Simulation summary

When Laves phase CsBi₂ in #227 is calculated with r2SCAN+D4, the volume is 38.5 Å³/atom.
When gaspéite (NiCO₃) is calculated with vdW-DF3-opt2, the spin moment of Ni is 1.52 μB. As measured, NiCO3 (R-3c) has an ordered moment of 1.9 μB (for Ni, at 4.5 K, by neutron diffraction, on a powder).
When C15 NbCr2 in Fd-3m is calculated with r2SCAN, the volume is 13.8 Å³/atom. As measured, it has a volume of 14.13 Å³/atom (diffraction).
We ran revPBE+D3 on TiAu2 in I4/mmm and found that its formation energy is -0.47 eV/atom.
We ran rVV10 on Ba₂GdInTe₅ in #36 and found that its lattice constant a is 4.616 Å, its lattice constant b is 20.457 Å and its lattice constant c is 14.308 Å. In the lab, it shows a = 4.501 Å (153 K, X-ray diffraction, on the paper's own axes).
We ran AM05 on InAlP2 in I-42d and found that its calculated least direct gap is 1.66 eV. Measurements on In0.5Al0.5P (zincblende random alloy, F-43m) find a smallest direct gap of 2.6 eV (film, low-temperature optical absorption).
We ran PBE0 on cubic LuH₂ and found that its lattice constant a is 5.025 Å. In the lab, it shows a = 5.033 Å (fluorite type).
We ran revPBE+D3 on Th3P4-type La₃S₄ and found that its formation energy is -2.33 eV/atom. In experiments on La3S4 (I-43d), the formation enthalpy is -401 kcal/mol (298 K).